Compound & Space group & experimental value & Method & Bulk modulus [GPa] \\
\hline
Ga4BP5 & #119 & - & GFN1-xTB (tight binding) & 81 \\
Y2NiAg & #38 & - & PET-OMat-S (machine-learned potential) & 70 \\
Pt4Pd3Au5 & #8 & - & PET-OMAD-S (machine-learned potential) & 207 \\
LiIr2Ge2 & #139 & - & r²SCAN & 129 \\
scandium vanadate & #13 & ScVO4 (zircon, I41/amd): bulk modulus = 178 GPa (300 K, high-pressure powder XRD) & PBEsol & 165 \\
CaMgBiH & #129 & - & SevenNet-l3i5 (machine-learned potential) & 32 \\
Al2CTe & #115 & - & PBEsol & 93 \\
Fe3GeAl2 & P4/mmm & - & PET-OMat-S (machine-learned potential) & 167 \\
TiHfMoSi6 & #3 & - & MACE-MPA-0 (machine-learned potential) & 193 \\
Hf3ZrSe5Te3 & #156 & - & rVV10 & 32 \\
CsRbH2 & #160 & - & optB88-vdW & 12 \\
TiNbAgAl5 & #123 & - & PET-OMat-S (machine-learned potential) & 112 \\